Crystal	Symmetry	System	Theory	Remark	Result	experimental value
perovskite SrGeO$_{3}$	-	-	DFT-HSE06	-	bulk elastic modulus 194 GPa	bulk modulus 203 GPa (powder, synchrotron X-ray diffraction at 22-55 GPa)
B4C	Cm	-	DFT-PBEsol	-	unit-cell edge length a 8.742 Å; b lattice parameter 5.580 Å; cell parameter along the c axis 5.027 Å; unit cell parameter beta 118.74 deg	-
CuCs$_{2}$Cl$_{4}$	Pnma	-	optB88-vdW	-	second-order elastic constant C$_{33}$ 28.7 GPa; second-order elastic constant C$_{44}$ 1.9 GPa; second-order elastic constant C$_{66}$ 4.2 GPa	-
Ni3P	I-4	-	revPBE	-	average volume per atom 11.2 Å^3/atom	volume 10.98 Å³/atom (diffraction)
spinel Cr$_{2}$ZnO$_{4}$	-	-	DFT-r2SCAN	-	G$_{iso}$ 76.4 GPa; orientation-averaged Young's modulus 203 GPa; ν (polycrystalline) 0.331; second-order elastic constant C$_{11}$ 280 GPa; second-order elastic constant C$_{12}$ 160 GPa; second-order elastic constant C$_{13}$ 160 GPa	-
CsCl-type RhHo	-	-	BEEF-vdW	4f moments left out	magnetization M 0.00 Bohr magnetons per atom	-
Bi2ZnB2O7	Pba2	-	optB86b-vdW	-	heat of formation -1.92 eV/atom	-
stage-1 RbC$_{8}$	-	-	PBE+D3	-	heat of formation -0.02 eV/atom	formation enthalpy -47.8 kJ/mol
monoclinic Al$_{2}$SrO$_{4}$	-	at the r²SCAN equilibrium geometry	G0W0 from HSE06	-	theoretical band-gap energy 7.79 eV	optical gap 6.5 eV (onset of fundamental absorption in VUV spectra)
InMnCu$_{2}$	Fm-3m	-	r²SCANh	-	heat of formation -0.10 eV/atom	-
CrSrO$_{4}$	P2$_{1}$/c	-	B3LYP	-	heat of formation -2.46 eV/atom	formation enthalpy -1435 kJ/mol, or -2.479 eV/atom (monoclinic)
antifluorite SnMg$_{2}$	-	-	DFT (LDA)	-	second-order elastic constant C$_{33}$ 82.8 GPa; second-order elastic constant C$_{44}$ 35.9 GPa; second-order elastic constant C$_{66}$ 35.9 GPa	C44 36.6 GPa (300 K)
KCu3S2	C2/m	-	PBE0	-	heat of formation -0.62 eV/atom	-
Nb$_{2}$CuTl$_{3}$Se$_{12}$	P2$_{1}$/c	-	DFT-PBE	it relaxed far from the starting structure	unit-cell edge length a 9.931 Å; b lattice parameter 13.934 Å; cell parameter along the c axis 17.366 Å; unit cell parameter beta 119.03 deg	-
bowieite (Rh$_{2}$S$_{3}$)	-	-	SCAN	-	unit-cell edge length a 8.499 Å; b lattice parameter 5.995 Å; cell parameter along the c axis 6.151 Å	a = 8.462, b = 5.985, c = 6.138 Å (diffraction, on the paper's own axes)
BaCuSF	P4/nmm	-	r²SCAN+D3	-	unit-cell edge length a 4.067 Å; cell parameter along the c axis 9.026 Å	a = 4.123, c = 9.033 Å
Sr	Fm-3m	-	PBE+D3	-	bulk elastic modulus 12 GPa	bulk modulus 11.6 GPa (300 K)
δ′-Al$_{3}$Li	-	-	PBE+D3	-	second-order elastic constant C$_{33}$ 146 GPa; second-order elastic constant C$_{44}$ 46.0 GPa; second-order elastic constant C$_{66}$ 46.0 GPa	-
Al$_{20}$Ti$_{2}$La	Fd-3m	-	SCAN	-	heat of formation -0.27 eV/atom	-
Pb$_{2}$V$_{3}$O$_{18}$Se$_{5}$	Pnma	-	PBE0	-	local spin moment on V 0.70 μB	-
ReO3-type ScF$_{3}$	-	-	optB86b-vdW	-	bulk elastic modulus 94 GPa	bulk modulus 60 GPa (powder, high-pressure diffraction in silicone oil)
rock-salt AgBr	Fm-3m	-	rVV10	-	transverse optical phonon frequency at the Γ point 84.0 cm⁻¹	zone-centre TO phonon 80 cm⁻¹ (infrared reflectivity oscillator fit)
ZnBa$_{3}$Sb$_{2}$O$_{9}$	P6$_{3}$/mmc	-	DFT-r2SCAN	of the electrons alone, at long wavelengths	RI 1.98; double refraction 0.0344	-
Ga$_{2}$BaGe$_{2}$O$_{8}$	P2$_{1}$/c	-	PBE+D3	-	heat of formation -2.05 eV/atom	-